Compound, Space group, Theory, Compression modulus [GPa], experimental value
2H-silver gallium oxide, P63/mmc, PET-OMAD-S (machine-learned potential), 148, "AgGaO2 (3-layer polytype, R-3m): bulk modulus = 169 GPa (powder, synchrotron XRD to 9.7 GPa)"